Computed values

When C2CuFeO6 in R-3 (biaxially strained by -2.25% in the (0001) plane) is calculated with PBE+D2, the highest spin magnetic moment among all atomic sites is 3.673 μB. When ScBi2TiO6 in R3 is calculated with DFT-PBEsol, the electronic density of states near the Fermi level (within about 0.2 eV) is 0.230 states/eV per atom. When Cr2HgO5 in Cmcm is calculated with DFT (r2SCAN), the magnetic moment is 0.00 Bohr magnetons per atom. We ran HSE06@PBE on a 2D slab of BiSbTe3 (remark: doubtful) and found that its E_vac − E_CBM is 3.98 eV. We ran DFT-PBE on elpasolite cesium sodium lanthanum chloride in Fm-3m and found that its volume is 34.4 Å^3/atom. When C2Ge3Si in P3m1 is calculated with r2SCAN+rVV10, the volume is 15.3 Å^3/atom. We ran HSE06@PBE on In3AlO6 in R3 and found that its calculated Eg is 3.05 eV. When Pd4HfSi in Pmmn is calculated with MACE-MPA-0 (machine-learned potential), the volume is 15.8 Å^3/atom. We ran HSE06@PBE on wurtzite ZnO in P63mc (+0.75% biaxial strain in the (0001) plane) and found that its calculated direct band gap is 2.445 eV. As measured, unstrained ZnO (wurtzite, P63mc) has a band gap of 3.37 eV (bulk). When CdGa2S4 in I-4 is calculated with HSE06@PBE, the calculated direct band gap is 3.394 eV. When CdGa2S4 (I-4) is measured, the smallest direct gap is 3.25 eV (thiogallate, 300 K, forbidden transition, optical). When GaInSb2 in C222 is calculated with DFT-PBEsol, the volume is 24.8 Å^3/atom. We ran DFT-PBE on strontium nitride chloride in R-3m (biaxially strained by -1.5% in the (0001) plane) and found that its a-axis lattice constant is 3.856 Å, its lattice constant c is 21.51 Å, its mass density is 4.041 g/cm³, its average distance from each atom to its closest neighbor is 2.744 Å, its shortest N–neighbor distance in the first coordination shell is 2.610 Å and its maximum first-shell bond length around nitrogen is 2.610 Å. Experiment gives unstrained Sr2NCl (R-3m) a = 3.889, c = 20.898 Å (diffraction).